crystal	symmetry	system	method	remark	highest-frequency Γ mode without LO–TO splitting [cm-1]	experiment
hexagonal Mg-Bi compound MgBi	P-6m2	+2% biaxial strain in the (0001) plane	r2SCAN	doubtful: it relaxed to a cell whose proportions differ from the given one's by over 8%; without LO-TO splitting	189	-
Sn2GeSe6	P-31m	-1.2% biaxial strain in the (0001) plane	MACE-MPA-0+D3(BJ) (machine-learned potential)	without LO-TO splitting	212	-
trigonal ordered Cd0.5Zn0.5Te	P3m1	at 3 GPa	bond-order (force field)	without LO-TO splitting	242	-
tetragonal Hf2TiSnO8 (hafnium titanium tin oxide)	P-42m	-	PBE	without LO-TO splitting	709	-
hexagonal ordered W0.5Mo0.5S2	P-6m2	+1% uniaxial strain along [0001]	rev-vdW-DF2	without LO-TO splitting	459	-
GeSi3O8	Cmmm	+1.5% biaxial strain in the (010) plane	rigid-ion Morse (force field)	without LO-TO splitting	1001	-
indium(II) sulfide	-	2D sheet	PET-OMAD-S+D3(BJ) (machine-learned potential)	without LO-TO splitting	296	-
rock-salt titanium(III) nitride	Fm-3m	-3% biaxial strain in the (001) plane	GFN1-xTB (tight binding)	without LO-TO splitting	367	-
orthorhombic NaLaHf2S6 (sodium lanthanum hafnium sulfide)	Amm2	-	MACE-MPA-0 (machine-learned potential)	without LO-TO splitting	409	-
TaNb4C5	C2/m	-	MACE-MPA-0 (machine-learned potential)	without LO-TO splitting	649	-
hexagonal zinc(II) sulfide	P63mc	on the lattice of ZnSe	PBE	without LO-TO splitting	259	unstrained ZnS (F-43m): highest zone-centre phonon = 278 cm⁻¹ (at 16 K, by Raman scattering)
WMoTe4	P-6m2	-	rVV10	without LO-TO splitting	271	-
tetragonal CsRb3H2Br2	I4/mmm	-	PBE	without LO-TO splitting	373	-
tetragonal Ag-Zn-Tl compound Ag6ZnTl	P4/mmm	-	PET-OMAD-S (machine-learned potential)	without LO-TO splitting	169	-
rhombohedral Zn4As3 (zinc arsenide)	R-3m	-	PET-OMat-S (machine-learned potential)	doubtful: it relaxed to a cell whose proportions differ from the given one's by over 8%; without LO-TO splitting	167	-
orthorhombic Al3PAs2	Imm2	-	PBE	without LO-TO splitting	409	-
RuFe3Si4	R3	-0.5% biaxial strain in the (0001) plane	PET-OMat-S (machine-learned potential)	without LO-TO splitting	457	-
HfSi5N8	Pm	-	SevenNet-l3i5 (machine-learned potential)	without LO-TO splitting	1049	-
trigonal ScGa3Al2N6 (scandium gallium aluminum nitride)	P3m1	-	PET-OMAD-S (machine-learned potential)	without LO-TO splitting	765	-
wurtzite AlAs	P63mc	-	PBE+D3	without LO-TO splitting	358	AlAs (zinc blende, F-43m): highest zone-centre phonon = 363 cm⁻¹ (Raman)
trigonal ScYN2 (scandium yttrium nitride)	P3m1	-	MACE-MPA-0 (machine-learned potential)	doubtful; without LO-TO splitting	507	-
TiGeO4	F-43m	on the lattice of SiGeO4	r2SCAN	without LO-TO splitting	1360	-
monoclinic BaSbCl	Cc	+1% uniaxial strain along [010]	PBE	without LO-TO splitting	116	-
orthorhombic ordered Sn0.5Si0.5O2	Cmmm	-4.5% biaxial strain in the (100) plane	PBE	without LO-TO splitting	908	-
trigonal Al3AsBi2	P3m1	on the lattice of Al3AsSb2	PET-OMat-S (machine-learned potential)	without LO-TO splitting	363	-
rhombohedral ZrGe2N4	R3m	-	PET-MAD-S 1.6 (machine-learned potential)	without LO-TO splitting	896	-
rhombohedral LiCuBi2S6 (lithium copper bismuth sulfide)	R3	-	MACE-MPA-0 (machine-learned potential)	without LO-TO splitting	328	-
rhombohedral ordered EuSe0.5Te0.5	R-3m	-	SevenNet-l3i5 (machine-learned potential)	without LO-TO splitting	109	-
c-boron nitride	-	-1.5% biaxial strain in the (111) plane	PBEsol	without LO-TO splitting	1099	unstrained BN (zinc blende (cubic), F-43m): highest zone-centre phonon = 1056 cm⁻¹ (Raman scattering)
rhombohedral LiLaO2 (lithium lanthanum oxide)	R-3m	-	SevenNet-0+D3(BJ) (machine-learned potential)	without LO-TO splitting	413	-
hexagonal tungsten(IV) sulfide	-	-	rVV10	without LO-TO splitting	418	highest zone-centre phonon = 438 cm⁻¹ (at 300 K, by infrared reflectance, on a pressed pellet)
tetragonal K2PbCdCl6 (potassium lead cadmium chloride)	P4/mmm	-	PBEsol	without LO-TO splitting	271	-